{"formula": "monoclinic Lu₄Pd₃PtSi₄", "sg": "C2, #5", "xc": "PBEsol", "remark": "doubtful: it relaxed to a cell whose proportions differ from the given one's by over 8%", "mean atomic volume [Å^3/atom]": 18.8}
{"formula": "Ge4SnSiN8", "sg": "R3m", "xc": "PBEsol", "mean atomic volume [Å^3/atom]": 10.2}
{"formula": "tetragonal ordered Ta₀.₅Nb₀.₅Ru", "sg": "P4/mmm, #123", "xc": "r2SCAN", "mean atomic volume [Å^3/atom]": 15.8}
{"formula": "tetragonal AuCu₂Zn", "sg": "I-4m2, #119", "xc": "r2SCAN", "mean atomic volume [Å^3/atom]": 13.5}
{"formula": "Cu2Zn3HgB2Se8", "sg": "C2", "xc": "r2SCAN", "mean atomic volume [Å^3/atom]": 20.4}
{"formula": "monoclinic LaVOSe₂", "sg": "C2/m, #12", "xc": "r2SCAN", "mean atomic volume [Å^3/atom]": 19.4, "measured": "volume 19.20 Å³/atom (293 K, diffraction)"}
{"formula": "rhombohedral Ba₂PtAl₂", "sg": "R-3m, #166", "xc": "PBEsol", "mean atomic volume [Å^3/atom]": 32.2}
{"formula": "monoclinic AlTaNbW₅", "sg": "Pm, #6", "xc": "HSE06", "mean atomic volume [Å^3/atom]": 16.2}
{"formula": "CsRb3Hg4", "sg": "P1", "xc": "PBEsol", "mean atomic volume [Å^3/atom]": 42.2}
{"formula": "KZn4P3", "sg": "R-3m", "xc": "r2SCAN+rVV10", "mean atomic volume [Å^3/atom]": 19.6, "measured": "volume 20.19 Å³/atom (200 K, diffraction)"}
{"formula": "InGaNAs", "sg": "P3m1", "xc": "r2SCAN", "mean atomic volume [Å^3/atom]": 19.0}
{"formula": "tetragonal Ti₂Mo₂Ru", "sg": "I4/mmm, #139", "xc": "PBEsol", "mean atomic volume [Å^3/atom]": 14.8}
{"formula": "monoclinic MoCrAs₃P", "sg": "Cm, #8", "xc": "r2SCAN", "mean atomic volume [Å^3/atom]": 15.4}
{"formula": "ZrPt8", "sg": "I4/mmm", "xc": "r2SCAN", "mean atomic volume [Å^3/atom]": 15.8}
{"formula": "monoclinic Zr₆MoAg", "sg": "C2/m, #12", "xc": "PBEsol", "remark": "doubtful: it relaxed to a cell whose proportions differ from the given one's by over 8%", "mean atomic volume [Å^3/atom]": 20.4}
{"formula": "monoclinic Mg₃MoN₄", "sg": "C2/m, #12", "xc": "PBEsol", "mean atomic volume [Å^3/atom]": 12.1}
{"formula": "Ta2Mo", "sg": "P4/mmm", "xc": "HISS", "mean atomic volume [Å^3/atom]": 17.0}
{"formula": "SbAs3Se6", "sg": "Pmc21", "xc": "r2SCAN+D3(BJ)", "mean atomic volume [Å^3/atom]": 25.5}
{"formula": "KSn2S4", "sg": "Cm", "xc": "HSE06", "mean atomic volume [Å^3/atom]": 30.2}
{"formula": "tetragonal Nb₈Pb", "sg": "I4/mmm, #139", "xc": "HSE06", "mean atomic volume [Å^3/atom]": 18.5}
{"formula": "hexagonal MgSc₂B₆", "sg": "P6/mmm, #191", "xc": "r2SCAN", "mean atomic volume [Å^3/atom]": 9.9}
{"formula": "monoclinic WTiSiGe₃", "sg": "C2, #5", "xc": "PBEsol", "mean atomic volume [Å^3/atom]": 14.8}
{"formula": "Ti2Pd5", "sg": "C2/c", "xc": "MEAM (force field)", "mean atomic volume [Å^3/atom]": 15.0}
{"formula": "monoclinic Sr₄Mg₃Zn₂", "sg": "C2/m, #12", "xc": "r2SCAN", "mean atomic volume [Å^3/atom]": 33.3}